Simulation summary

formula; space group; system; theory; remark; result; experimental value
Ca2Mn2O5; Pbam, no. 55; -; DFT-r2SCAN; not the ground state; "D_calc 4.320 g/cc; avg. NN distance rNN 2.003 Å; cell length a 5.413 Å; unit-cell parameter b 10.14 Å; lattice parameter c 3.780 Å; average Mn-site bond length (5 nearest neighbors) 1.928 Å"; -
Mg2TiGeO6; R3, no. 146; -; DFT-PBE; -; computed lowest direct bandgap 3.210 eV; -
Au3Ag4In5; Cm, no. 8; -2.25% biaxial strain in the (010) plane; DFT-r2SCAN; doubtful; strain energy per atom 9.620 meV per atom; -
Nb2CSn MAX phase; P63/mmc; -; DFT (LDA); -; density of states N(E) averaged over approximately EF ± 0.2 eV 0.440 states/eV per atom; -
ordered Cd0.4Zn0.6S0.6Se0.4; R3m, no. 160; -; DFT (LDA); -; formation energy from the elements -0.71 eV/atom; -
ScGaAlN3; I4mm, no. 107; on the lattice of ScInAlN3; mBJ; doubtful; effective mass of electrons 0.46 m_0; -
cubic aluminum monophosphide; -; -; GFN1-xTB (tight binding); -; volume per atom 21.5 Å^3/atom; -
Ti4C3N; Pm-3m, no. 221; +3% uniaxial strain along [001]; DFT (LDA); -; computed bandgap 0.00 eV; -
W3Zr2Si4; C2/m, no. 12; -; TPSS; -; computed bandgap 0.00 eV; -
Ga5AlN4P2; P3m1; -3% biaxial strain in the (0001) plane; DFT-PBE; -; volume per atom 13.7 Å^3/atom; -
ZrOSe; P213; -; SevenNet-l3i5 (machine-learned potential); -; volume per atom 17.1 Å^3/atom; -
SrPbSn2O6; P4/mmm, no. 123; -; optB88-vdW; -; effective mass of electrons 0.21 m_0; -
Ba2SrTi3O9; Cm, no. 8; +1% biaxial strain in the (001) plane; DFT-r2SCAN; -; effective mass of electrons 1.00 m_0; -
TiTa2NbC4; P2/m, no. 10; -; DFT-PBEsol; -; formation energy from the elements -0.76 eV/atom; -
Pb4GeSn3; P2; -; DFT-r2SCAN; -; "D_calc 7.086 g/cc; avg. NN distance rNN 2.806 Å; cell length a 6.619 Å; unit-cell parameter b 6.659 Å; lattice parameter c 6.686 Å; interaxial angle β in the conventional cell 90.20 °"; -
CoRu; P2/m, no. 10; -; MACE-MPA-0 (machine-learned potential); -; compression modulus 249 GPa; -
zinc-blende ZnS; F-43m, no. 216; -; PW91; -; volume per atom 20.5 Å^3/atom; volume = 19.09 Å³/atom (diffraction)
Fe2Mn2O7; Fdd2, no. 43; -; DFT-r2SCAN; -; net magnetic moment μ 0.00 μB/atom; -
diindium trioxide; Pbcn, no. 60; -0.5% biaxial strain in the (100) plane; DFT-PBE; -; "strain energy per atom 0.548 meV per atom; average in-plane stress (tensile positive) -1.152 GPa"; -
LuScTa2O8; P2, no. 3; -; MACE-MPA-0+D3(BJ) (machine-learned potential); without LO-TO splitting; top zone-centre optical mode 810 cm^-1; -
HfTi3C3N; R3m, no. 160; -0.5% biaxial strain in the (0001) plane; PET-OMat-S (machine-learned potential); -; volume per atom 10.6 Å^3/atom; -
ordered In0.5Al0.5N; P-6m2, no. 187; -; DFT-r2SCAN; -; "cell length a 3.557 Å; lattice parameter c 4.603 Å; D_calc 5.589 g/cc; avg. NN distance rNN 2.054 Å; shortest distance between indium and a neighbouring atom 2.054 Å"; -
GeSi2N4; Pm, no. 6; +1.5% uniaxial strain along [100]; HSE06@PBE; -; computed bandgap 4.93 eV; -
beta-zinc metaphosphate; -; +1% biaxial strain in the (001) plane; DFT-PBEsol; -; "strain energy per atom 0.515 meV per atom; average in-plane stress (tensile positive) 0.896 GPa"; -
TiW; Pm-3m, no. 221; +1.2% uniaxial strain along [111]; PW91; -; "density of states N(E) averaged over approximately EF ± 0.2 eV 1.696 states/eV per atom; Fermi-surface average of vF 4.389 10⁵ m/s"; -
Ge2PBr; -; sheet, +1.2% uniaxial strain along a shortest lattice vector; DFT-PBE; -; lateral strain ε_lat (in-plane) -0.382 %; -
Zr2TiMoSi8; P2, no. 3; -1% uniaxial strain along [100]; DFT-PBE; -; "density of states N(E) averaged over approximately EF ± 0.4 eV 0.328 states/eV per atom; strain energy per atom 1.016 meV per atom; uniaxial normal stress (compression negative) -2.146 GPa"; -
L10 MnGa; P4/mmm; at 3 GPa; DFT-PBE; -; net magnetic moment μ 1.22 μB/atom; -
Cu3ZnO4; Pmm2, no. 25; -; DFT-r2SCAN; doubtful: it includes the strain energy of another functional's geometry; formation energy from the elements -0.84 eV/atom; -
Sr2PtTeO6; I4/m, no. 87; +0.75% biaxial strain in the (100) plane; SevenNet-l3i5 (machine-learned potential); -; "strain energy per atom 0.909 meV per atom; average in-plane stress (tensile positive) 1.386 GPa"; -
germanium(II) sulfide; -; sheet, +0.8% uniaxial strain in its plane, at right angles to a shortest lattice vector; DFT-PBEsol; -; "directionally averaged hole effective mass (harmonic mean) 0.198 m_0; strain energy per atom 0.027 meV per atom; 2D uniaxial stress σ (positive in tension) 0.085 N/m"; -
SrBi2O6; P-31m, no. 162; -1.5% uniaxial strain along [0001]; DFT-PBEsol; -; mean transverse strain ε_trans 0.279 %; -